First-principles data

CuBiO3 (space group P21/c, no. 14)
functional: r²SCAN+D3(BJ)-ATM
volume: 13 Å³/atom

ordered MgS0.2Te0.8 (space group I-4m2, no. 119)
functional: DFT (PBEsol)
volume: 31 Å³/atom

ZrTi7Au2Ag2 (space group I4mm)
functional: DFT (PBEsol)
volume: 17 Å³/atom

kermesite (Sb2OS2) (space group P-1)
functional: SevenNet-0+D3(BJ) (machine-learned potential)
remark: doubtful
volume: 21 Å³/atom
lab value: volume = 22.01 Å³/atom (diffraction)

AgHg3SbO6 (space group R-3c, no. 167)
functional: SCAN+rVV10
volume: 15 Å³/atom
lab value: volume = 15.32 Å³/atom (293 K, diffraction)

Hf2CN (space group I41/amd, no. 141)
functional: DFT (PBEsol)
volume: 12 Å³/atom

Ni3SiGe3 (space group Cm, no. 8)
functional: PET-OMat-S (machine-learned potential)
volume: 14 Å³/atom

Ta8Pd (space group I4/mmm, no. 139)
functional: DFT (PBEsol)
volume: 17 Å³/atom